Simulation summary

* MgZn3Te4 (I-42m): r²SCANh theoretical energy gap 2.53 eV [experimental value: MgZn3Te4 (alloy, F-43m): band gap = 2.4 eV (UV-vis-NIR transmittance)]
* trigonal K3Sc(PO4)2 (P-3m1): HSE theoretical energy gap 6.12 eV
* zircon-type yttrium phosphate: DD-RSH-CAM with spin-orbit coupling theoretical energy gap 10.04 eV [experimental value: optical gap = 8.55 eV (powder, 7 K, exciton peak in VUV luminescence excitation spectrum)]
* tetragonal MoSi (P4/nmm): GGA-PBEsol theoretical energy gap 0.00 eV
* BaCdO2 (Pnma): HSE theoretical energy gap 2.26 eV
* monoclinic bismuth dioxide (C2/c), spin polarization neglected: HSE theoretical energy gap 2.25 eV [experimental value: BiO2 (C2/c): optical gap = 2.0 eV (at an unstated temperature)]
* rhombohedral Cd4TeS3 (R3m): HSE theoretical energy gap 0.67 eV
* tetragonal Sr2Ca2Bi2O (I4/mmm): HSE theoretical energy gap 1.34 eV
* sulvanite-type Cu3TaSe4 (P-43m): HSE theoretical energy gap 2.48 eV [experimental value: band gap = 2.36 eV (powder, optical measurement)]
* CuAu-ordered GaAlAs2 (P-4m2): DD-r²SCANH with spin-orbit coupling theoretical energy gap 1.88 eV
* hexagonal ErNiAs (P6_3/mmc): r²SCAN (remark: 4f levels left out) theoretical energy gap 0.00 eV
* triclinic WHg7As8P8 (P1): r²SCAN+rVV10 theoretical energy gap 0.00 eV